Simulation summary

r²SCAN with independent particles and r²SCAN's gap predicts that tetragonal EuO4W [I41/a, tetragonal] (on the r2SCAN structure) (remark: at long wavelengths) has an index of refraction of 3.27 and a birefringence Δn of 0.268.
As measured, MnB2 (P6/mmm) has a = 3.007, c = 3.037 Å (diffraction). BEEF-vdW predicts that AlB2-type MnB2 [P6/mmm] has a lattice parameter a of 2.999 Å and a cell parameter along the c axis of 2.979 Å.
In experiments on NiS (R3m), the formation enthalpy is -82 kJ/mol (millerite, 298.15 K). PBE+D3 gives millerite (NiS) [R3m, rhombohedral] (remark: D3 may have made this false) a formation enthalpy of -0.5 eV/atom.
When Co2MnSn (Fm-3m) is measured, the saturation moment per atom is 1.27 μB (saturation magnetisation). AM05 predicts that cubic Co2MnSn [Fm-3m, cubic] has a magnetic moment per atom of 1.3 Bohr magnetons per atom.
Measurements on HfNiSn (F-43m) find a volume of 18.77 Å³/atom (diffraction). DFT (r2SCAN) predicts that half-Heusler HfNiSn [F-43m] has a volume of 19 Å³/atom.
Experiment gives InKS2 (C2/c) a volume of 27.91 Å³/atom (diffraction). BEEF-vdW gives monoclinic InKS2 [C2/c, monoclinic] a volume of 30 Å³/atom.
AM05 predicts that tetragonal AgLaSb2 [P4/nmm, tetragonal] has a formation enthalpy of -0.8 eV/atom.
DFT (r2SCAN) gives Re4Si7 [Cm] a binding energy per atom relative to free atoms of 6.13 eV/atom.
Experiment gives Mn2Sb (P4/nmm) a formation enthalpy of -27.6 kJ/mol (powder, 298 K, high-temperature direct synthesis calorimetry). r²SCAN, corrected for spin-orbit coupling gives tetragonal Mn2Sb [P4/nmm] a formation enthalpy of -0.2 eV/atom.
Measurements on AgBiP2S6 (P-1) find a volume of 21.67 Å³/atom (293 K, diffraction). BLYP predicts that triclinic AgBiP2S6 [P-1, triclinic] (remark: it relaxed far from the starting structure) has a volume of 49 Å³/atom.
When Ba4Cu3Ge20 (Pm-3n) is measured, a = 10.676 Å (diffraction). r²SCAN0 gives type-I clathrate Ba4Cu3Ge20 a lattice parameter a of 10.653 Å.
As measured, Mo2Zr (Fd-3m) has a bulk modulus of 200.4 GPa. optB86b-vdW predicts that C15 Mo2Zr has a K0 of 198 GPa.